Computed values

Crystal, Symmetry, Case, Functional, Remark, Result, experiment
Rb3MnZn2F9, P6_3/mmc, -, PBE+U, -, volume 15.8 Å³ per atom, -
Hg2ZnTe3, Imm2, "(010) biaxial strain, ε = +1.5%", DFT (LDA), without LO-TO splitting, highest zone-center phonon 178 cm⁻¹, -
In4PSb3, Amm2, -, DFT-PBE, -, density 5.250 g/cm³; mean distance to the nearest neighbour 2.734 Å; lattice constant a 4.570 Å; lattice constant b 9.155 Å; lattice constant c 12.93 Å; mean distance from the In site to its 4 nearest neighbours 2.803 Å, -
Nb2O5, Pbam, -, DFT-PBE, -, volume 17.7 Å³ per atom, Nb2O5 (C2/c): volume 11.91 Å³/atom (diffraction)
cubic perovskite BaZrO3, -, "+2.4% (110) biaxial strain, out-of-plane dimension fixed", DFT-PBE, without LO-TO splitting, highest zone-center phonon 433 cm⁻¹, "unstrained BaZrO3 (cubic perovskite, Pm-3m): highest zone-centre phonon 516 cm⁻¹ (single crystal, infrared reflectivity with Kramers-Kronig analysis)"
Hf5NbN6, C2/m, uniaxial strain ∥ [100]: -2%, MACE-MPA-0 (machine-learned potential), -, "energy relative to the unstrained cell 4.857 meV/atom; uniaxial stress, positive in tension -6.828 GPa", -
PbSnO2, P4mm, -, DFT (LDA), -, shear modulus (Hill average) 23.22 GPa; Young's modulus (Hill average) 59.50 GPa; elastic constant C11 97.33 GPa; elastic constant C12 84.49 GPa; elastic constant C13 25.43 GPa, -
SnTiWTe6, Cm, -, DFT-PBE, -, mean distance from the W site to its 6 nearest neighbours 2.765 Å, -
rock-salt AgBr, Fm-3m, -, MACE-MPA-0 (machine-learned potential), -, shear modulus (Hill average) 8.43 GPa; Young's modulus (Hill average) 23.70 GPa; elastic constant C11 55.05 GPa; elastic constant C12 35.01 GPa; elastic constant C44 7.51 GPa; Poisson's ratio (Hill average) 0.405, "shear modulus 9 GPa (rocksalt), Young's modulus 24.7 GPa, C11 56.1 GPa (NaCl type, single crystal, 300 K), C12 32.8 GPa (rock salt, single crystal), C44 7.24 GPa (NaCl type, single crystal, 300 K, adiabatic), Poisson's ratio 0.398 (rock salt, 298 K, Hill average of single-crystal constants, ultrasonic pulse)"
TiAlNb5Ru7, Amm2, "+3% strain along the [010] axis, no transverse cell relaxation", DFT-PBE, -, mean distance to the nearest neighbour 2.681 Å; shortest distance from Nb to its first shell of neighbours 2.640 Å; longest distance from Nb to its first shell of neighbours 3.378 Å, -
rocksalt TlBr, -, -, DFT-r2SCAN, -, electron effective mass 0.33 electron masses, "TlBr (Pm-3m): electron mass 0.52 m_e (polaron mass, cyclotron resonance)"
ScNbO4, P-4m2, -, DFT-HSE06, -, calculated band gap 3.32 eV, "ScNbO4 (monoclinic wolframite-type, P2/c): band gap 4.8 eV (powder, UV-vis diffuse reflectance)"
Fe3Co4Pt, I4/mmm, -, EAM (force field), doubtful: it relaxed to a cell whose proportions differ from the given one's by over 8%, lowest optical phonon at the zone centre (negative if imaginary) 123.3 cm⁻¹, -
EuIn2As2, P6_3/mmc, uniaxial strain ∥ [1-100]: +2%, MACE-MPA-0 (machine-learned potential), -, volume 28.8 Å³ per atom, "unstrained EuIn2As2 (P63/mmc): volume 27.42 Å³/atom (90 K, diffraction)"
FeAs2CrP6, C2/c, -, DFT-PBE, -, formation energy -0.20 eV per atom, -
Ag3PS4, Pmn2_1, "(001) biaxial strain, ε = +3.6%", DFT (LDA), -, hole mass (harmonic mean over directions) 1.147 m_e, -
LiBiCl4, -, "two-dimensional structure, under an in-plane biaxial strain of +0.75%", DFT-PBE, -, electron affinity 4.69 eV, -
β-Si3N4, -, uniaxial strain ∥ [0001]: -0.5%, DFT-PBE, -, lowest optical phonon at the zone centre (negative if imaginary) 177.9 cm⁻¹; mean electronic relative permittivity 4.262; long-wavelength refractive index (mean over directions) 2.064; birefringence (extraordinary less ordinary index) 0.016, "unstrained Si3N4 (P63/m): electronic permittivity 4; unstrained Si3N4 (β, P63/m): refractive index 2.05 (at 589 nm, least principal value)"
AgLi5AlSn, R3m, -, DFT-PBEsol, -, formation energy -0.26 eV per atom, -
Hf2ZrS6, C2/m, "+1% (001) biaxial strain, out-of-plane dimension fixed", HSE06@PBE, -, calculated band gap 1.77 eV, -
FeCoPd, I4mm, -, EAM (force field), -, elastic constant C44 94.90 GPa; Poisson's ratio (Hill average) 0.376; longitudinal speed of sound in a polycrystal 4.816 km/s; transverse speed of sound in a polycrystal 2.150 km/s; elastic Debye temperature 310.1 K, -
Sn3SiC2, P3m1, at 4 GPa, rVV10, -, density of states within about 0.2 eV of the Fermi level 0.290 states/eV per atom, -
MoO2Se, P4/mmm, at 10 GPa, DFT-PBE, -, lattice constant a 3.720 Å; lattice constant c 4.953 Å; density 5.013 g/cm³; mean distance to the nearest neighbour 2.014 Å; shortest distance from Se to its first shell of neighbours 2.477 Å; longest distance from Se to its first shell of neighbours 2.477 Å, -
tetragonal AgI, P4/nmm, "(001) biaxial strain, ε = +3%", SevenNet-0+D3(BJ) (machine-learned potential), without LO-TO splitting, highest zone-center phonon 117 cm⁻¹, "AgI (P63mc): highest zone-centre phonon 112 cm⁻¹ (nanostructure, Raman scattering)"